Simulation summary

| formula | symmetry | case | functional | remark | theoretical band gap [eV] | experiment |
|---|---|---|---|---|---|---|
| cubic Na3Sb | Fm-3m | -0.5% uniaxial strain along [001] | revM06 | - | 2.68 | Na3Sb (hexagonal, P63/mmc): band gap 1.1 eV (n-type photocathode) |
| ordered Ga0.25Al0.75 | Cmmm | - | HSE06 | - | 0.00 | - |
| L21 AlCo2Ta | - | -2.25% [110] uniaxial strain | r2SCAN | - | 0.00 | - |
| CsKH2I4 | I422 | - | r2SCANh | - | 4.80 | - |
| BAsO4 | F-43m | in the unit cell of BNbO4 | HISS+SOC | - | 4.70 | - |
| ZrN | R3m | - | optB88-vdW | - | 0.00 | ZrN (Fm-3m): band gap 0 eV (a metal, no gap) |
| GaIn5As2Sb4 | C2 | under biaxial strain of +4.5% in the (001) plane, other dimensions fixed | HISS | - | 0.00 | - |
| Au2Cs3Cl | Immm | - | r2SCAN | - | 2.86 | - |
| InLuSe2 | R3m | under biaxial strain of +1% in the (0001) plane, other dimensions fixed | r2SCAN | - | 0.85 | - |
| CsLiSnCl6 | P312 | - | DD-r2SCANH | - | 6.79 | - |
| MoVN | P3m1 | on the lattice of TiVN | HSE06 | - | 0.00 | - |
| CaI2 | P-62m | - | DD-RSH-CAM+SOC | - | 4.40 | CaI2 (P-3m1): band gap 6.0 eV |
| Zn4Cd2S5Se | R3m | - | LDA | - | 1.14 | - |
| Ba2Au2Sn | Immm | - | r2SCAN | - | 0.00 | - |
| GaRh6Hf | P4/mmm | - | rev-vdW-DF2 | - | 0.00 | - |
| BiAg3S4 | I-42m | - | HISS | doubtful | 0.81 | - |
| TaLi3O4 | C2/m | (001)-plane biaxial strain: +2% | r2SCAN | - | 3.36 | unstrained TaLi3O4 (alloy, Fm-3m): band gap 4.65 eV |
| ZrAl2 | P6/mmm | -3% uniaxial strain along [1-100] | PBEsol | - | 0.00 | unstrained ZrAl2 (P63/mmc): band gap 0 eV (a metal, no gap) |
| Sb2AsS2 | C2/m | - | HSE06+D3(BJ) | - | 0.35 | - |
| PtO2 | P63mc | -2% biaxial strain in the (0001) plane | B3LYP | - | 3.47 | PtO2 (P-3m1): band gap 1.8 eV (nanostructure, quoted from Jin et al.) |
| Cs6Te2SeS | P3 | - | DD-RSH-CAM | - | 3.79 | - |
| ordered Ba1.5Ca0.5SnBi | Fmmm | - | PBEsol | - | 0.00 | - |
| Zn6SeSTe4 | I222 | (010)-plane biaxial strain: -1.6% | HSE06 | - | 1.20 | - |
| Ir3Na3Se5S | Cm | - | r2SCAN | - | 1.10 | - |
| Mn2Sr2OSe2F2 | I4/mmm | - | HISS | - | 3.50 | - |
| orthorhombic SnS | Pnma | - | LDA | - | 0.59 | band gap 1.09 eV (300 K, indirect) |
| NiAs-type MgO | - | - | r2SCAN | - | 5.38 | MgO (rock-salt, Fm-3m): band gap 7.8 eV (approximate) |
| ordered In0.25Ga0.75Sb0.25As0.75 | Amm2 | at a pressure of 1 GPa | HSE06 | - | 0.76 | - |
| orthorhombic GeS | - | -1.6% [001] uniaxial strain | r2SCANh | - | 1.80 | unstrained GeS (orthorhombic, Pnma): band gap 1.8 eV |
| ordered Ag2SnSe1.5S0.5Te | P1 | - | evGW@r2SCAN | - | 0.61 | - |
| SnHfO4 | I4_1/amd | - | mBJ | - | 4.24 | - |
| HgAg2SiSe4 | I-42m | - | r2SCAN50 | - | 3.26 | - |